Computed values

At the rev-vdW-DF2 level, a neutral C vacancy (site 1 of 2) in graphite (C) in P63/mmc (48-atom cell) (remark: doubtful) shows a net spin magnetic moment per cell of 0.484 μ_B and a largest atomic spin magnetic moment of 0.077 μ_B. According to DFT-PBE, a (11-20) slab of alpha-lithium aluminium oxide (t$_{film}$ = 8.4 Å) has an E$_{surf}$ of 2.0 J/m2. At the HSE06@PBE level, Mg4Se3Te in P3m1 shows a calculated width of the largest electronic gap close to E$_{F}$ of 2.466 eV and a calculated HOMO-LUMO energy gap ΔE$_{HL}$ of 2.466 eV. According to DFT-PBE, a (100) slab of monoclinic yttrium orthotantalate in P2$_{1}$ (t$_{film}$ = 5.1 Å) has an electron affinity of 3.8 eV. At the HSE06@PBE level, a nanosheet of α-germanium(II) sulfide (1L) shows an ionization potential of 5.5 eV. Experimentally, GeS (orthorhombic layered, Pnma) has an ionisation energy of 5.74 eV (XPS). According to WC, a (11-20) slab of rhombohedral ordered Cs$_{0.5}$Rb$_{0.5}$F in R-3m (t$_{film}$ = 8.4 Å) (remark: doubtful: it includes the strain energy of another functional's geometry) has an E$_{surf}$ of 0.3 J/m2. At the DFT-PBEsol level, a (001) slab of orthorhombic barium monosilicide in Cmcm (t$_{film}$ = 16.4 Å) shows a mean NN distance of 2.879 angstrom, a height difference between the highest and lowest nuclei in the film of 14.97 angstrom and a minimum interatomic distance of 2.379 angstrom. At the DFT-PBEsol level, the (001) surface of Ni3Sn2Sb2 in C2/m (15.3 Å film) shows a mean NN distance of 2.555 angstrom, a height difference between the highest and lowest nuclei in the film of 13.44 angstrom and a minimum interatomic distance of 2.438 angstrom. At the HSE03 level, neutral $\mathrm{V_{Sc}}$ in hexagonal In$_{2}$ScAlO$_{6}$ in P-6m2 (40 atoms per supercell) shows a calculated width of the largest electronic gap close to E$_{F}$ of 1.970 eV, a calculated HOMO-LUMO energy gap ΔE$_{HL}$ of 0.713 eV, a net spin magnetic moment per cell of 3 μ_B and a largest atomic spin magnetic moment of 0.639 μ_B. At the PBE+D3(BJ) level, a nanosheet of orthorhombic tin(II) oxide in Pmn2$_{1}$ (number of layers: 4) shows a calculated smallest direct gap of 2.026 eV. Experiment gives bulk SnO (P4/nmm) a smallest direct gap of 2.5 eV. At the DFT (LDA) level, hexagonal ordered AlAs$_{0.75}$P$_{0.25}$ in P6$_{3}$mc (remark: doubtful: it includes the strain energy of another functional's geometry) shows a heat of formation of -0.5 eV per atom. According to r2SCAN+D3(BJ), a nanosheet of monoclinic Hf$_{3}$S$_{2}$Se$_{2}$Te$_{2}$ in C2/m (1L) has a cleaving energy of 0.3 J/m2.